| Compound | Space group | System | Functional | Remark | Result | measured |
|---|---|---|---|---|---|---|
| ReWO6 | No. 103 | under 2.5 GPa | DFT (PBEsol) | doubtful | density of states within about 0.4 eV of the Fermi level 0.162 states/eV per atom | - |
| ordered GaTe0.5Se0.5 | No. 160 | -3.6% biaxial strain parallel to (0001), zero out-of-plane strain | HSE06@PBE | - | calculated band gap 1.2 eV | GaTe0.5Se0.5 (alloy, monoclinic, C2/m): band gap = 1.8 eV (nanostructure, photoluminescence) |
| wurtzite InAs | P63mc | - | PET-OMAD-S+D3(BJ) (machine-learned potential) | - | bulk modulus 59 GPa | InAs (F-43m): bulk modulus = 58 GPa (300 K) |
| ordered Hf2.5Zr2.5Pt3 | No. 38 | - | PET-MAD-S 1.6 (machine-learned potential) | - | volume 20 Å³/atom | - |
| omega-phase Ti | - | - | DFT (PBEsol) | - | density of states within about 0.4 eV of the Fermi level 1.121 states/eV per atom | - |
| In2BN2As | Imm2 | - | PET-MAD-S 1.6 (machine-learned potential) | - | shear modulus (Hill average) 45.89 GPa; Young's modulus (Hill average) 122.4 GPa; Poisson's ratio (Hill average) 0.333; longitudinal speed of sound in a polycrystal 5.349 km/s; transverse speed of sound in a polycrystal 2.674 km/s; elastic Debye temperature 363.7 K | - |
| AlInNSb | No. 8 | - | DFT (PBE) | - | calculated band gap 0.0 eV | - |
| ordered Ge0.5Si0.5O2 | No. 69 | under 12 GPa | HSE06@PBE | - | calculated smallest direct gap 6.620 eV | - |
| GaB5N3P3 | P3m1 | at 3 GPa | r2SCAN+rVV10 | - | density of states within about 0.4 eV of the Fermi level 0.093 states/eV per atom | - |
| KYSn2O6 | Amm2 | started as Cm | MACE-MPA-0 (machine-learned potential) | - | energy relative to the Amm2 structure 0.00 meV/atom | - |
| Al5In2BN8 | No. 156 | - | optB88-vdW | - | hole mass (harmonic mean over directions) 0.740 m_e | - |
| AgSbAsI | No. 26 | - | DFT (PBEsol) | - | volume 27 Å³/atom | - |
| ordered NbReSe3.5Te0.5 | No. 6 | - | PBE+D3(BJ) | - | density 8.287 g/cm³; mean distance to the nearest neighbour 2.560 Å; lattice constant a 5.979 Å; lattice constant b 3.293 Å; lattice constant c 12.61 Å; β of the conventional cell 90.03 ° | - |
| hcp Pd | P63/mmc | - | DFT (PBEsol) | - | volume 15 Å³/atom | Pd (Fm-3m): volume = 14.71 Å³/atom (diffraction) |
| VTiO4 | No. 31 | - | MACE-MPA-0 (machine-learned potential) | - | volume 11 Å³/atom | - |
| ordered Ge0.125Si0.875 | No. 25 | - | PET-OMAD-S (machine-learned potential) | - | volume 20 Å³/atom | - |
| AlCrTi4N2 | No. 187 | +0.5% [0001] uniaxial strain | WC | - | net magnetic moment 0.3 μB/atom | - |
| PbLi2TeO6 | No. 146 | - | DFT-LDA | - | mean electron effective mass 0.47 m_e | - |
| InTlBi2 | P3m1 | - | DFT (PBEsol) | - | density of states within about 0.2 eV of the Fermi level 0.117 states/eV per atom | - |
| rock-salt YTe | Fm-3m | - | revPBE | - | calculated band gap 0.0 eV | band gap = 0 eV (a metal, no gap) |
| MoHf2N3 | No. 164 | - | TPSS | doubtful: it includes the strain energy of another functional's geometry | formation energy -1.3 eV/atom | - |
| full-Heusler MnCo2Si | - | +4.5% shear, axes [110] and [001] | DFT (PBEsol) | - | net magnetic moment 1.2 μB/atom | unstrained MnCo2Si (Heusler L2_1, Fm-3m): saturation moment per atom = 1.25 μB (low temperature magnetometry) |
| CuNaH2O2 | No. 6 | - | SevenNet-l3i5 (machine-learned potential) | without LO-TO splitting | highest zone-center phonon frequency 3651 cm-1 | - |
| MoSe2 | - | 2D form, at the lattice parameters of MoS2 | rSCAN | - | calculated smallest direct gap 1.974 eV | - |
| NbZrHf2O8 | No. 115 | - | PET-OMat-S (machine-learned potential) | - | volume 11 Å³/atom | - |
| Sc2GaBN4 | No. 156 | - | SCAN | - | hole mass (harmonic mean over directions) 0.611 m_e | - |
| Bi2Te2Se | No. 166 | - | PBE+D3(BJ) | - | volume 32 Å³/atom | - |
| Mn2PCl | No. 156 | antiferromagnetic order between adjacent (11-20) planes | RPBE+U | - | density of states within about 0.2 eV of the Fermi level 0.270 states/eV per atom; largest spin moment on one atom 4.211 μB | - |
| CsGeI3 | R3m | +0.5% biaxial strain in the (11-20) plane | DFT (PBEsol) | doubtful | mean electronic relative permittivity 7.787; long-wavelength refractive index (mean over directions) 2.791 | - |
| SnTiSr2O6 | No. 123 | at the lattice parameters of Ba2TiSnO6 | DFT (PBE) | - | shear modulus (Hill average) 82.34 GPa; Young's modulus (Hill average) 201.0 GPa; elastic constant C11 224.1 GPa; elastic constant C12 66.75 GPa; elastic constant C13 66.98 GPa | - |
| ZrSi2O6 | C2 | -2% uniaxial strain along [100] | GLLB-SC | - | mean electron effective mass 0.62 m_e | - |
| CuNi3 | No. 139 | - | SevenNet-l3i5 (machine-learned potential) | - | volume 11 Å³/atom | - |